First-principles data

We ran BEEF-vdW on Heusler HfPd2Sn (space group Fm-3m) (-1.6% biaxial strain in the (001) plane) and found that its atomic volume is 18.3 Å^3/atom.

When Cd4SeTe3 (space group Pm, monoclinic) (-1.5% (001) biaxial strain) is calculated with bond-order (force field), the elastic strain energy is 3.232 meV atom⁻¹ and the mean biaxial stress (tension positive) is -1.067 GPa.

When Zn3Ba3SbAs2H3 (space group R3, rhombohedral) is calculated with PET-OMAD-S (machine-learned potential), the second-order elastic constant C44 is 35.42 GPa, the Voigt-Reuss-Hill Poisson ratio ν_VRH is 0.231, the longitudinal wave velocity of the polycrystalline aggregate is 3.871 km/s, the speed of sound (shear waves, polycrystal) is 2.289 km/s and the Debye temperature from elastic wave velocities is 274.2 K.

We ran LDA on intermetallic MoRh2 (space group Cmcm, orthorhombic) and found that its near-Fermi-level density of states (DOS, window half-width ≈ 0.2 eV) is 0.715 states/eV per atom.

When AlZnMgCuTe4 (space group I-4, tetragonal) is calculated with r2SCAN, the theoretical VBM–CBM gap is 1.85 eV.

We ran HSE03 on Sn5PbTe6 (space group P-31m) and found that its atomic volume is 33.2 Å^3/atom.

When Ti2SiPTe2 (space group P-4m2, tetragonal) is calculated with HSE06+D3(BJ), the theoretical VBM–CBM gap is 0.00 eV.

When epsilon-TiO (-0.8% (10-10) biaxial strain) is calculated with r2SCAN, the lattice constant c is 2.845 Å, the volumetric mass density is 5.224 g/cm³, the mean nearest-neighbor separation is 2.001 Å, the smallest first-neighbour distance of titanium is 1.956 Å, the first-shell Ti bond distance (max.) is 2.092 Å and the out-of-plane strain ε_⊥ for the (10-10) orientation is 0.553 %. Measurements on unstrained TiO (NaCl structure, Fm-3m) find a density of 4.93 g/cm³ (about 16% of lattice sites vacant). Measurements on unstrained TiO (P-62m) find a = 4.994, c = 2.877 Å (single crystal, X-ray diffraction).

When intermetallic Ti2TaMo3 (space group P4mm, tetragonal) is calculated with PBEsol (remark: doubtful), the basal-plane resistivity due to electron-phonon scattering at room temperature is 18.94 μΩ·cm, the ρ_ph(300 K) along c is 55.25 μΩ·cm, the EPC constant λ is 0.847 and the mean free path l_e of conduction electrons at room temperature is 3.453 nm.

When ZrSn3S7Se (space group P3m1) is calculated with r2SCAN+rVV10 (remark: without LO-TO splitting), the maximum zone-center phonon frequency (no LO-TO splitting) is 357 1/cm.

We ran r2SCAN on Ca2SnF8 (space group C2/m) and found that its theoretical VBM–CBM gap is 5.70 eV.

We ran AM05 on the rubidium magnesium bismuth chloride RbMgBiCl6 (space group P312, trigonal) (remark: doubtful: it includes the strain energy of another functional's geometry) and found that its heat of formation is -1.51 eV/atom.

When Al3GaAsSb3 (space group P3m1, trigonal) is calculated with MACE-MPA-0 (machine-learned potential), the atomic volume is 28.5 Å^3/atom.

When MgK2SiS4 (space group I-42m, tetragonal) is calculated with vdW-DF-C09, the lowest optical-branch frequency at the BZ center (negative for an imaginary mode) is 108.4 1/cm.

We ran WC on intermetallic TaNbAl (space group I4mm, tetragonal) (remark: doubtful: it includes the strain energy of another functional's geometry) and found that its heat of formation is -0.13 eV/atom.

When intermetallic NbRh2Zn (space group P4/mmm, tetragonal) is calculated with r2SCAN+SOC, the atomic volume is 14.5 Å^3/atom.